{"compound": "Mg3MnO4", "space_group": "Pm-3m", "method": "r2SCAN", "ρ_calc [g/cc]": 4.090, "mean nearest-neighbour distance [Å]": 2.135, "cell parameter a [Å]": 4.271, "mean bond length between the Mn site and its 6 nearest neighbours [Å]": 2.135}
{"compound": "BaTaP2", "space_group": "R-3m", "method": "r2SCAN", "ρ_calc [g/cc]": 7.045, "mean nearest-neighbour distance [Å]": 2.718, "cell parameter a [Å]": 3.790, "lattice constant c [Å]": 21.61, "mean bond length between the Ta site and its 6 nearest neighbours [Å]": 2.583}
{"compound": "B2 LuZn", "method": "PBEsol", "ρ_calc [g/cc]": 9.849, "mean nearest-neighbour distance [Å]": 2.975, "cell parameter a [Å]": 3.435, "mean bond length between the Lu site and its 8 nearest neighbours [Å]": 2.975, "expt.": "a = 3.491 Å (diffraction)"}
{"compound": "CaRhP", "space_group": "P63/mmc", "method": "r2SCAN", "ρ_calc [g/cc]": 4.943, "mean nearest-neighbour distance [Å]": 2.567, "cell parameter a [Å]": 3.948, "lattice constant c [Å]": 8.661, "mean bond length between the Rh site and its 3 nearest neighbours [Å]": 2.279}
{"compound": "AlN", "space_group": "F-43m", "system": "+1% biaxial strain in the (001) plane", "method": "r2SCAN", "ρ_calc [g/cc]": 3.240, "mean nearest-neighbour distance [Å]": 1.897, "minimum first-shell coordination distance d_min of Al [Å]": 1.897, "distance from Al to its farthest first-shell neighbor [Å]": 1.897, "strain perpendicular to the (001) plane [%]": -1.083, "expt.": "unstrained AlN (wurtzite, P63mc): density 3.3 g/cm³ (298 K)"}
{"compound": "Cd6SeTe5", "space_group": "R3", "method": "r2SCAN", "ρ_calc [g/cc]": 5.642, "mean nearest-neighbour distance [Å]": 2.765, "cell parameter a [Å]": 7.936, "lattice constant c [Å]": 22.53, "mean bond length between the Cd site and its 4 nearest neighbours [Å]": 2.811}
{"compound": "Ag4Sn", "space_group": "C2/m", "method": "r2SCAN", "ρ_calc [g/cc]": 9.887, "mean nearest-neighbour distance [Å]": 2.909, "cell parameter a [Å]": 9.262, "lattice constant b [Å]": 4.261, "lattice constant c [Å]": 6.536, "lattice angle β of the conventional cell [degrees]": 134.2, "expt.": "Ag4Sn (Mg type (hP2), P63/mmc): density 10 g/cm³"}
{"compound": "HgZnSeS", "space_group": "Cc", "method": "HSE06", "ρ_calc [g/cc]": 6.433, "mean nearest-neighbour distance [Å]": 2.438, "cell parameter a [Å]": 8.231, "lattice constant b [Å]": 8.229, "lattice constant c [Å]": 7.040, "lattice angle β of the conventional cell [degrees]": 125.3}
{"compound": "PbSiCSn", "space_group": "R3m", "method": "r2SCAN", "ρ_calc [g/cc]": 6.792, "mean nearest-neighbour distance [Å]": 2.224, "cell parameter a [Å]": 3.450, "lattice constant c [Å]": 26.04, "mean bond length between the Pb site and its 4 nearest neighbours [Å]": 3.370}
{"compound": "TaNb5", "space_group": "Cmmm", "method": "r2SCAN", "ρ_calc [g/cc]": 9.910, "mean nearest-neighbour distance [Å]": 2.851, "cell parameter a [Å]": 4.677, "lattice constant b [Å]": 9.919, "lattice constant c [Å]": 4.664, "mean bond length between the Nb site and its 8 nearest neighbours [Å]": 2.860}
{"compound": "Pd3MoSe5", "space_group": "R3", "method": "PBEsol", "ρ_calc [g/cc]": 8.188, "mean nearest-neighbour distance [Å]": 2.469, "cell parameter a [Å]": 6.567, "lattice constant c [Å]": 13.20, "mean bond length between the Mo site and its 3 nearest neighbours [Å]": 2.395}
{"compound": "HfV3Pt4", "space_group": "I4mm", "method": "r2SCAN", "ρ_calc [g/cc]": 14.95, "mean nearest-neighbour distance [Å]": 2.606, "cell parameter a [Å]": 4.612, "lattice constant c [Å]": 11.61, "mean bond length at the Hf site for 10-fold coordination [Å]": 2.787, "mean bond length at the V site for 10-fold coordination [Å]": 2.754}
{"compound": "Li12Bi3Sb", "space_group": "Pm-3m", "method": "PBEsol", "ρ_calc [g/cc]": 4.792, "mean nearest-neighbour distance [Å]": 2.848, "cell parameter a [Å]": 6.606, "mean bond length at the Sb site for 8-fold coordination [Å]": 2.834, "mean bond length at the Bi site for 8-fold coordination [Å]": 2.869}
{"compound": "Sr2ZnSi", "space_group": "Amm2", "method": "r2SCAN", "ρ_calc [g/cc]": 3.753, "mean nearest-neighbour distance [Å]": 2.910, "cell parameter a [Å]": 4.333, "lattice constant b [Å]": 4.659, "lattice constant c [Å]": 11.78, "mean bond length between the Zn site and its 2 nearest neighbours [Å]": 2.534}
{"compound": "Nb2ZrC3", "space_group": "Immm", "method": "r2SCAN", "ρ_calc [g/cc]": 7.348, "mean nearest-neighbour distance [Å]": 2.259, "cell parameter a [Å]": 3.218, "lattice constant b [Å]": 4.557, "lattice constant c [Å]": 9.651, "mean bond length between the Zr site and its 6 nearest neighbours [Å]": 2.297}
{"compound": "MgK2ZnH4F2", "space_group": "I4/mmm", "method": "HSE06", "ρ_calc [g/cc]": 2.727, "mean nearest-neighbour distance [Å]": 2.034, "cell parameter a [Å]": 5.426, "lattice constant c [Å]": 8.685, "mean bond length at the F site for 2-fold coordination [Å]": 2.171, "mean bond length at the H site for 2-fold coordination [Å]": 1.918}